crystal, space group, system, experimental value, method, remark, result
Ga2Ti6C, P4/mmm, -, -, HISS, -, density of states within about 0.2 eV of the Fermi level 0.580 states/eV per atom
1T-niobium diselenide, -, uniaxial strain ∥ [1-100]: +0.75%, -, vdW-DF-cx, -, "density of states within about 0.2 eV of the Fermi level 0.605 states/eV per atom; mean Fermi velocity 4.569 10⁵ m/s; energy relative to the unstrained cell 0.629 meV/atom; uniaxial stress, positive in tension 0.831 GPa"
WCu3As2, P-4m2, lattice fixed to that of CrCu3As2, -, MS-B86bl, -, density of states within about 0.2 eV of the Fermi level 0.284 states/eV per atom
InCoSi, P2_1/m, "under biaxial strain of +3% in the (010) plane, other dimensions fixed", -, DFT (LDA), -, density of states within about 0.2 eV of the Fermi level 0.564 states/eV per atom
SrAu2Si2, I4/mmm, on the lattice of LaAu2Si2, -, DFT-HSE06, -, density of states within about 0.2 eV of the Fermi level 0.250 states/eV per atom
AgMgCa, I4mm, -, -, DFT-PBEsol, doubtful, density of states within about 0.2 eV of the Fermi level 0.532 states/eV per atom
PbGe3Si, Imm2, -, -, r2SCAN+rVV10, -, density of states within about 0.2 eV of the Fermi level 0.059 states/eV per atom
ordered Zr2Al0.5Ga0.5, I422, -, -, DFT-HSE06, -, density of states within about 0.2 eV of the Fermi level 0.787 states/eV per atom
Zn2IrAg, I-4m2, -, -, r2SCAN+SOC, -, density of states within about 0.2 eV of the Fermi level 0.439 states/eV per atom; mean Fermi velocity 5.596 10⁵ m/s
AgSn2, I4/mcm, -, -, MS1, -, density of states within about 0.2 eV of the Fermi level 0.380 states/eV per atom
In2GaAlZn4Ba2, Amm2, -, -, AM05, -, density of states within about 0.2 eV of the Fermi level 0.400 states/eV per atom
Ni2PtW, I-4m2, -, -, HISS, -, density of states within about 0.2 eV of the Fermi level 0.411 states/eV per atom; mean Fermi velocity 4.427 10⁵ m/s
Al5Hf, Cmmm, -, -, DFT (LDA), -, density of states within about 0.2 eV of the Fermi level 0.535 states/eV per atom
Pb3SnCGe3, P3m1, -, -, SCAN, -, density of states within about 0.2 eV of the Fermi level 0.254 states/eV per atom
Sn2Ni2ScLa, P-3m1, -, -, HISS, -, density of states within about 0.2 eV of the Fermi level 0.296 states/eV per atom; shear modulus (Hill average) 52.23 GPa; Young's modulus (Hill average) 132.5 GPa; elastic constant C11 189.2 GPa; elastic constant C12 85.46 GPa; elastic constant C13 45.52 GPa
NbHfCa2N4, P2/m, -, -, BEEF-vdW, -, density of states within about 0.2 eV of the Fermi level 0.235 states/eV per atom
L12 trinickel aluminide, -, -, "ordered moment 0.075 μB (cubic Cu3Au type (L1_2), for Ni, magnetisation)", LDA (VWN), -, density of states within about 0.2 eV of the Fermi level 1.149 states/eV per atom; mean Fermi velocity 2.124 10⁵ m/s; spin polarisation near the Fermi level -12.38 %; largest spin moment on one atom 0.113 μB
In3Ti2La, P4/mmm, -, -, DFT-r2SCAN, -, density of states within about 0.2 eV of the Fermi level 0.691 states/eV per atom; spin polarisation near the Fermi level 9.57 %; largest spin moment on one atom 1.022 μB
ZrTiSi, I4/mmm, "+2.4% biaxial strain in the (001) plane, other dimensions held", -, DFT-PBEsol, -, "density of states within about 0.2 eV of the Fermi level 1.019 states/eV per atom; energy relative to the unstrained cell 19.14 meV/atom; mean in-plane stress, positive in tension 6.987 GPa"
MgLa3N, P4/mmm, -, -, DFT-PBEsol, -, density of states within about 0.2 eV of the Fermi level 0.883 states/eV per atom; shear modulus (Hill average) 26.52 GPa; Young's modulus (Hill average) 66.12 GPa; elastic constant C11 80.65 GPa; elastic constant C12 32.06 GPa; elastic constant C13 32.01 GPa
CoFeSrSi2, I-4m2, "under biaxial strain of +2.25% in the (001) plane, other dimensions fixed", -, HISS, -, "density of states within about 0.2 eV of the Fermi level 0.259 states/eV per atom; energy relative to the unstrained cell 15.63 meV/atom; mean in-plane stress, positive in tension 6.393 GPa"
CuAg2W, Pmmm, -, -, r2SCAN+D3(BJ)-ATM, -, density of states within about 0.2 eV of the Fermi level 0.521 states/eV per atom; mean Fermi velocity 4.573 10⁵ m/s
1T-SiTe2, P-3m1, +2.4% biaxial strain in the (0001) plane, -, r2SCAN+rVV10, -, "density of states within about 0.2 eV of the Fermi level 0.462 states/eV per atom; mean Fermi velocity 3.916 10⁵ m/s; energy relative to the unstrained cell 12.56 meV/atom; mean in-plane stress, positive in tension 2.793 GPa"
MoSnS4, Cm, -, -, DFT-HSE06, -, density of states within about 0.2 eV of the Fermi level 0.228 states/eV per atom